Formula, Symmetry, Case, Functional, Remark, Result, experiment
WMo3Se2Te6, P3m1, +1.2% biaxial strain in the (0001) plane, r2SCAN+rVV10, -, lattice constant a 3.522 Å; lattice constant c 27.68 Å; density 7.790 g/cm³; mean distance to the nearest neighbour 2.671 Å; shortest distance from Te to its first shell of neighbours 2.717 Å; longest distance from Te to its first shell of neighbours 2.724 Å, -
NiAs2O4, P42/mbc, -, PBE+U, -, lattice constant a 8.352 Å; lattice constant c 5.776 Å, "a = 8.22, c = 5.62 Å (Pb3O4 type)"
Pt2GeSi, Pm, at 6 GPa, PBEsol, -, lattice constant a 5.629 Å; lattice constant b 3.596 Å; lattice constant c 11.91 Å; density 13.52 g/cm³; mean distance to the nearest neighbour 2.438 Å; shortest distance from Pt to its first shell of neighbours 2.393 Å, -
PtNiSi2, Pmn2_1, "biaxial ε∥ = +4.5%, (010) plane", PBEsol, -, lattice constant a 3.655 Å; lattice constant b 5.117 Å; lattice constant c 6.018 Å; density 9.146 g/cm³; mean distance to the nearest neighbour 2.386 Å; shortest distance from Si to its first shell of neighbours 2.364 Å, -
La2NiTi3O10, I-4m2, +3% biaxial strain in the (110) plane, PBEsol, -, lattice constant a 3.806 Å; lattice constant c 26.58 Å; density 5.527 g/cm³; mean distance to the nearest neighbour 1.988 Å; shortest distance from O to its first shell of neighbours 1.831 Å; longest distance from O to its first shell of neighbours 1.964 Å, -
Nb2FeNiS2, Pm, -, PBE, doubtful, lattice constant a 4.806 Å; lattice constant b 3.572 Å; lattice constant c 5.188 Å; density 6.800 g/cm³; mean distance to the nearest neighbour 2.326 Å; β of the conventional cell 91.80 °, -
Si7C, C2/m, "biaxial ε∥ = +0.75%, (001) plane", r2SCAN, -, lattice constant a 24.20 Å; lattice constant b 3.674 Å; lattice constant c 6.344 Å; density 2.467 g/cm³; mean distance to the nearest neighbour 2.148 Å; shortest distance from C to its first shell of neighbours 1.959 Å, -
CaAgAs, P-62m, "biaxial ε∥ = +0.8%, (0001) plane", PBE, -, lattice constant a 7.314 Å; lattice constant c 4.284 Å; density 5.595 g/cm³; mean distance to the nearest neighbour 2.864 Å; shortest distance from Ag to its first shell of neighbours 2.785 Å; longest distance from Ag to its first shell of neighbours 3.391 Å, "unstrained CaAgAs (hexagonal P-62m): a = 7.204, c = 4.27 Å (powder XRD)"
TaNbO5, P2_1/m, -, PBEsol, -, lattice constant a 3.841 Å; lattice constant b 7.712 Å; lattice constant c 6.773 Å; density 6.093 g/cm³; mean distance to the nearest neighbour 1.924 Å; β of the conventional cell 106.0 °, -
ordered Hf0.5Ti0.5NbO4, Pm, at 2 GPa, r2SCAN, -, lattice constant a 4.785 Å; lattice constant b 3.031 Å; lattice constant c 9.556 Å; density 6.471 g/cm³; mean distance to the nearest neighbour 1.989 Å; shortest distance from O to its first shell of neighbours 1.943 Å, -
ordered Zr0.5Ti0.5O2, Pmma, "biaxial ε∥ = -4.5%, (001) plane", PBEsol, -, lattice constant a 3.718 Å; lattice constant b 3.705 Å; lattice constant c 10.83 Å; density 4.522 g/cm³; mean distance to the nearest neighbour 1.948 Å; shortest distance from Zr to its first shell of neighbours 1.979 Å, "unstrained Zr0.5Ti0.5O2 (orthorhombic, Pbcn): density 5.15 g/cm³ (theoretical density from unit cell)"
ordered PtGe0.375Si0.625, Pm, uniaxial strain ε = +2% along [100], r2SCAN, -, lattice constant a 5.777 Å; lattice constant b 7.243 Å; lattice constant c 5.999 Å; density 12.69 g/cm³; mean distance to the nearest neighbour 2.433 Å; shortest distance from Ge to its first shell of neighbours 2.501 Å, -
Li4In3GaSe8, R3m, -, PBE, -, lattice constant a 8.364 Å; lattice constant c 20.84 Å; density 4.237 g/cm³; mean distance to the nearest neighbour 2.489 Å, -
SnGeSSe, Pm, +3% biaxial strain in the (001) plane, r2SCAN+rVV10, -, lattice constant a 4.651 Å; lattice constant b 3.991 Å; lattice constant c 10.92 Å; density 4.952 g/cm³; mean distance to the nearest neighbour 2.556 Å; shortest distance from S to its first shell of neighbours 2.428 Å, -
NaTl, I4_1/amd, -, PBE, "doubtful: the k-mesh, or the interpolation on it, may be too coarse", lattice constant a 5.507 Å; lattice constant c 7.366 Å, -
ordered Ge0.125Si0.875, P-4m2, -, PBEsol, -, lattice constant a 3.867 Å; lattice constant c 10.93 Å; density 2.734 g/cm³; mean distance to the nearest neighbour 2.363 Å, -
Te, Pmc2_1, -, PBE, -, lattice constant a 3.161 Å; lattice constant b 4.568 Å; lattice constant c 9.222 Å; density 6.365 g/cm³, Te (rhombic): density 6.24 g/cm³ (293 K)
orthorhombic TiNiSi, -, -, PBEsol, -, lattice constant a 6.091 Å; lattice constant b 3.627 Å; lattice constant c 6.951 Å; density 5.825 g/cm³; mean distance to the nearest neighbour 2.375 Å; shortest distance from Ni to its first shell of neighbours 2.283 Å, "a = 6.148, b = 3.67, c = 7.017 Å (diffraction, on the paper's own axes)"
TaN, P-62m, -, PBEsol, -, lattice constant a 5.177 Å; lattice constant c 2.893 Å; density 14.46 g/cm³; mean distance to the nearest neighbour 2.074 Å; shortest distance from N to its first shell of neighbours 2.036 Å; longest distance from N to its first shell of neighbours 2.152 Å, "a = 5.191, c = 2.906 Å (ε, hexagonal), density 13800 kg/m³ (ε, hexagonal)"
tetragonal PbVO3, -, -, rev-vdW-DF2, -, lattice constant a 3.800 Å; lattice constant c 4.672 Å; density 7.533 g/cm³; mean distance to the nearest neighbour 1.944 Å, "a = 3.798, c = 4.662 Å (single crystal, single-crystal X-ray diffraction)"
Sr2TiSnO6, I4/m, uniaxial strain ε = +2% along [001], PBE, -, lattice constant a 5.622 Å; lattice constant c 8.279 Å; density 5.557 g/cm³; mean distance to the nearest neighbour 2.122 Å; shortest distance from Ti to its first shell of neighbours 1.967 Å; longest distance from Ti to its first shell of neighbours 2.023 Å, -
CrSb2, Pnn2, uniaxial strain ε = -3.6% along [010], PBEsol, -, lattice constant a 6.044 Å; lattice constant b 6.556 Å; lattice constant c 3.257 Å; density 7.606 g/cm³; mean distance to the nearest neighbour 2.641 Å; shortest distance from Cr to its first shell of neighbours 2.641 Å, "unstrained CrSb2 (loellingite, Pnnm): density 7.24 g/cm³"
Mg2HfGeO6, R3, "biaxial ε∥ = +2.25%, (0001) plane", PBE, -, lattice constant a 5.313 Å; lattice constant c 13.80 Å; density 5.842 g/cm³; mean distance to the nearest neighbour 2.002 Å; shortest distance from Hf to its first shell of neighbours 2.062 Å; longest distance from Hf to its first shell of neighbours 2.189 Å, -
BaSrScNbO6, P4/nmm, uniaxial strain ε = -2.4% along [110], PBE, -, lattice constant a 5.763 Å; lattice constant c 8.347 Å; density 5.499 g/cm³; mean distance to the nearest neighbour 2.153 Å; shortest distance from Ba to its first shell of neighbours 2.813 Å; longest distance from Ba to its first shell of neighbours 3.021 Å, -